As measured, CuAlBr4 (P-42c) has an optical gap of 4.39 eV (powder, diffuse reflectance onset). HSE06 gives CuAlBr4 (cuprous aluminum tetrabromide) (space group P-42c, no. 112) a calculated band-gap energy of 4.0 eV.

r2SCAN gives Mg4CuIn(010) surface (space group C2/c, no. 15) a vacuum work function of 3.8 eV.

r2SCAN predicts that La3O3S (space group R-3, no. 148) has a crystallographic density Dx of 5.58 g/cm3, an energy above the lowest-energy combination of other phases of 20 meV/atom and an atomization energy per atom of 6.65 eV atom⁻¹.

Meep, on r²SCAN gives Nd3MgO (space group Pm-3m, no. 221) a dense-line contrast of the mask of 94.8 % and a best focus (BF) difference between two pitches on the photomask of 13.5 nm.

HSE06 gives AlS (aluminium monosulfide) (space group P63/mmc, no. 194) a calculated band-gap energy of 2.1 eV.

Boltzmann equation in the hybrid HSE06 gives BaSr3O4 (space group Pm-3m) (temperature: 300) a mean phonon thermal conductivity at 300 K from Boltzmann transport with the HSE06 hybrid functional of 3.79 W/(m K), a LTC in the most thermally resistive direction at 300 K from the phonon Boltzmann equation at the HSE06 level of 3.79 W/(m K), a ratio of largest to smallest principal lattice thermal conductivity at 300 K from the phonon Boltzmann equation at the HSE06 level of 1.00, a mean frequency-normalised phonon linewidth at 300 K from HSE06 Boltzmann transport of 6.30 % and an off-diagonal fraction κOD/κL at 300 K from phonon Boltzmann transport at the HSE06 level of 8.44 %.

r2SCAN predicts that Nb5Ge3B(11-20) surface (space group P63/mcm, no. 193) has a vacuum work function of 4.5 eV.

r²SCAN, harmonic gives Y5In2O2 (space group Imma) a lowest optical phonon frequency ω_opt(Γ) in r2SCAN (< 0 if imaginary) of 48 cm-1, a largest vibrational wavenumber at the Brillouin-zone centre (r2SCAN, LO shift omitted) of 463 cm-1, a r2SCAN minimum phonon frequency ω_min over cell-doubling modes (< 0 if imaginary) of 33 cm-1, a r²SCAN minimum phonon frequency (negative if imaginary, otherwise set to 0) of 0 cm-1, an ω_max (r2SCAN) of 463 cm-1 and an avg. phonon freq. (DFT, r2SCAN) of 175 cm-1.